crystal	space group	case	functional	remark	result	lab value
Mo2Sc5C7	Cmmm, No. 65	-	r2SCAN	-	calculated density 4.73 g cm⁻³; signed distance to the hull of all other phases (positive above) -23 meV per atom; cohesion energy 6.61 eV per atom; total DOS at the Fermi energy 0.20 per eV per atom	-
PX-phase lead(II) titanate	-	-	r2SCAN	-	lattice thermal conductivity along the most conductive direction at room temperature (BTE, r2SCAN) 2.98 W/(m·K)	-
Y2ZrO5	P21/c	(21-1) surface	r2SCAN	-	specific surface energy 1.0 J/m²	-
(210)-oriented monoclinic zinc diarsenide surface	-	-	r2SCAN	-	specific surface energy 0.5 J/m²	-
(113)-oriented CdCu2SiTe2S2 surface	Fmm2, No. 42	-	r2SCAN+rVV10	-	specific surface energy 0.5 J/m²	-
BiPd5As	P4/mmm, No. 123	-	Eliashberg theory (on r2SCAN's linear response, with PBEsol's spin-orbit correction)	-	Sommerfeld constant from r2SCAN with any spin-orbit coupling correction included 21.67 mJ/(mol K²); Tc (anisotropic Eliashberg, r2SCAN, any SOC correction included) 2.6 K; electron-phonon coupling constant 0.69; Tc from the isotropic Eliashberg equations using r2SCAN with any SOC correction applied 2.2 K; London magnetic penetration depth of the defect-free crystal (r2SCAN plus any SOC correction) 63 nm; coherence length ξ of the defect-free superconductor from r2SCAN, with any correction for spin-orbit interaction 134 nm	-
Ba3SnN	P21/c	temperature: 300	Boltzmann equation in the hybrid HSE06	k-mesh untested	direction-averaged lattice thermal conductivity κ_lat at room temperature from the HSE06 phonon BTE 0.83 W/(m·K); HSE06 lattice thermal conductivity along the least conductive direction at room temperature 0.69 W/(m·K); κ_lat anisotropy (most conductive over least conductive direction) at room temperature in HSE06 1.48	-
Sn3Os2	Pbcn, No. 60	-	HSE06	-	calculated direct band gap 0.69 eV; calculated Eg^SOC 0.64 eV	-
(110)-oriented SnCa3F2 surface	Pnma, No. 62	-	r2SCAN	-	specific surface energy 0.7 J/m²	-
HoCoGe	Pnma	-	r2SCAN	4f moments left out	total magnetic moment per atom 0.0 μ_B/atom	saturation moment per atom = 2.833 μB (polycrystal, 5 K, SQUID magnetization at 5 T)
Ca3GeN	Pm-3m	-	r2SCAN	-	enthalpy of formation -0.9 eV per atom	-
ZnBeGe2N4	Pc	-	r2SCAN	-	calculated E_gap 3.1 eV	-
Zr3GeO8	I-42m, No. 121	-	HSE06	-	highest Γ-point phonon frequency without LO–TO splitting (HSE06) 777 cm⁻¹; maximum IR mode intensity calculated with HSE06 4071 km/mol per formula unit; total IR intensity per unit volume (HSE06) 100.11 km/mol per Å³; HSE06 IR intensity ratio I_max/ΣI 31 %; wavenumber of the most intense infrared band calculated with HSE06 549 cm⁻¹	-
Y4Si3	I-43d, No. 220	-	r2SCAN	-	enthalpy of formation -0.8 eV per atom	-
Sr3CrSe5	P63/mcm	(21-30) surface	r2SCAN	-	specific surface energy 0.6 J/m²	-
AlSr2NaP3	C2/m, No. 12	-	r2SCAN+rVV10	-	atomic volume 24 Å³ per atom	-